First-principles data

| Crystal | Symmetry | Functional | Remark | Result | observed |
|---|---|---|---|---|---|
| orthorhombic CoSi (cobalt monosilicide) | Pnma, no. 62 | PBEsol | without LO-TO splitting | highest optical phonon frequency at Γ 466 cm⁻¹ | CoSi (P213): highest zone-centre phonon 420 cm⁻¹ (single crystal, infrared reflectivity) |
| monoclinic AlRhCl6 | C2, no. 5 | LDA | doubtful | average electron effective mass 1.77 m_0 | - |
| rhombohedral InS (indium monosulfide) | R-3m, no. 166 | r2SCAN+rVV10 | - | mean atomic volume 26 Å³/atom | InS (Pnnm): volume 23.29 Å³/atom (diffraction) |
| cubic InPd2Mg | Fm-3m, no. 225 | PBEsol | - | density of states within about 0.2 eV of the Fermi energy 0.379 states/eV per atom; average vF 9.523 10⁵ m/s | - |